Simulation summary

pyrope (Mg3Al2Si3O12) was studied in HSE06+D3, where its volume equals 9.2 Å³ per atom. Measurements on Mg3Al2Si3O12 (Ia-3d) find a volume of 9.39 Å³/atom (293 K, diffraction).
Within rVV10, bcc tungsten is found to have an isotropic shear modulus of 151 GPa, an isotropic Young's modulus of 388 GPa, an isotropic Poisson's ratio of 0.284, an elastic constant C11 of 508 GPa, an elastic constant C12 of 196 GPa and an elastic constant C13 of 196 GPa. Experiment gives it a shear modulus of 150 GPa (soft), a Young's modulus of 410 GPa (bcc), a Poisson's ratio of 0.284 (bcc), a C11 of 533 GPa (bcc) and a C12 of 204.5 GPa (single crystal, 300 K, adiabatic).
otavite (cadmium carbonate) (R-3c) was studied in rev-vdW-DF2, where its energy of formation equals -1.45 eV per atom. As measured, it has a formation enthalpy of -747 kJ/mol (G0_1, 298 K).
rhombohedral LAO (R-3c) was studied in B3LYP, where its calculated band gap equals 5.94 eV. In the lab, it shows a band gap of 5.6 eV (perovskite).
Within r²SCAN+D3, baghdadite (Ca3ZrSi2O9) is found to have a volume of 12.9 Å³ per atom. When it is measured, the volume is 13.05 Å³/atom (diffraction).
Within SCAN, rutile ZnF2 (P42/mnm) is found to have a calculated band gap of 4.17 eV. As measured, it has a band gap of 7.0 eV.
Within HSEsol, EuBiW2O9 (Pnma) is found to have a spin moment of Eu of 5.88 μB.
α-samarium (R-3m) was studied in HSEsol (remark: in its own antiferromagnetic order; 4f moments left out), where its net moment equals 0.00 μB per atom.
Within HSE06+D3, Pd2In3 (P-3m1) is found to have an energy of formation of -0.65 eV per atom. In experiments on it, the formation enthalpy is -285 kJ/mol (300 K, high-temperature direct drop calorimetry).
SmBiW2O9 (Pnma) was studied in r2SCAN meta-GGA, where its energy of formation equals -2.50 eV per atom.
Within PBEsol-1/2, α-molybdenum(VI) oxide (after r2SCAN+rVV10 structural relaxation) is found to have a calculated least direct gap of 3.84 eV. In the lab, MoO3 (orthorhombic alpha-MoO3, Pnma) shows a smallest direct gap of 3.2 eV (nanostructure, diffuse reflectance spectroscopy).
orthorhombic BaTm2ZnO5 (Pnma) was studied in RPBE, where its electronic permittivity equals 4.45.
Within optB88-vdW, AuCu3-type LuPd3 is found to have a lattice constant a of 4.077 Å. In experiments on it, a = 4.029 Å (diffraction).
AlB2-type hafnium diboride was studied in r2SCAN meta-GGA, where its lattice constant c equals 3.482 Å. Experiment gives it a = 3.142, c = 3.476 Å.
perovskite KCoF3 (Pm-3m) was studied in r²SCAN+U, where its volume equals 13.4 Å³ per atom. As measured, KCoF3 (Pm-3m) has a volume of 13.49 Å³/atom (diffraction).
Within r²SCANh, filled skutterudite CeFe4P12 is found to have an elastic constant C33 of 376 GPa, an elastic constant C44 of 144 GPa and an elastic constant C66 of 144 GPa.
rutile MnF2 (P42/mnm) was studied in DFT (PBE), where its energy of formation equals -2.33 eV per atom. In the lab, it shows a formation enthalpy of -190 kcal/mol (298 K).
Within rVV10, cubic europium (Im-3m) is found to have a longitudinal speed of sound of 2.25 km/s, a transverse speed of sound of 1.27 km/s and a Debye temperature of 117 K. As measured, Eu (bcc, Im-3m) has a Debye temperature of 127 K (0 K).
Within QSGW, LaRhO3 (Pnma) (on the r2SCAN structure) is found to have a calculated least direct gap of 2.54 eV. When it is measured, the band gap is 1.6 eV.
Magnéli phase W10O29 was studied in r²SCAN+rVV10, where its cohesive energy equals 6.59 eV per atom.
scheelite-type PbWO4 (I41/a) was studied in PBE0, where its energy of formation equals -1.90 eV per atom. Measurements on PbWO4 (I41/a) find a formation enthalpy of -1121.3 kJ/mol, or -1.9369 eV/atom (tetragonal, 298 K).
orthorhombic TlHgCl3 (Pnma) was studied in r²SCAN+rVV10, corrected for spin-orbit coupling, where its energy of formation equals -0.98 eV per atom.
Within PBE0, monoclinic potassium hydroxide (P2_1/c) is found to have a calculated band gap of 6.24 eV.
Within optB86b-vdW, tetragonal LuAg2 (I4/mmm) is found to have a volume of 19.9 Å³ per atom.
Within DD-RSH-CAM with spin-orbit coupling, paraelectric antimony sulfoiodide (after r2SCAN+rVV10 structural relaxation) is found to have a calculated least direct gap of 2.29 eV. Experiment gives it a smallest direct gap of 1.88 eV (paraelectric, along c, 298 K, E parallel to c, absorption edge).
Within vdW-DF3-opt2, MAX-phase V2GeC is found to have a lattice constant a of 2.993 Å and a lattice constant c of 12.089 Å. When it is measured, a = 3, c = 12.25 Å (MAX phase).
Within r²SCAN+U with independent particles and HSE06's gap, where absorption reaches 1 per μm, calcite-type FeBO3 (R-3c) (on the r2SCAN+U structure) is found to have a calculated optical gap of 3.73 eV.
Within PET-OMat, Reuss's bound at 300 K, on a structure that the potential relaxed and DFT didn't, gadolinium aluminate perovskite is found to have a bulk modulus of 176 GPa. Measurements on it find a bulk modulus of 191 GPa (orthorhombic perovskite, single crystal, single-crystal XRD).
Within DFT-LDA, pyrochlore neodymium zirconate (remark: the highest of several) is found to have a LO phonon at Γ of 672 cm⁻¹.
orthorhombic ruthenium sesquisilicide was studied in AM05, where its volume equals 13.5 Å³ per atom. When Ru2Si3 (Pbcn) is measured, the volume is 13.45 Å³/atom (diffraction).
Within r²SCAN0, layered LCO (R-3m) (geometry: r2SCAN+U) is found to have a calculated least direct gap of 5.75 eV.
Within rVV10, RbTiO(PO4) (Pna21) is found to have an elastic constant C33 of 158 GPa, an elastic constant C44 of 52.1 GPa and an elastic constant C66 of 43.9 GPa.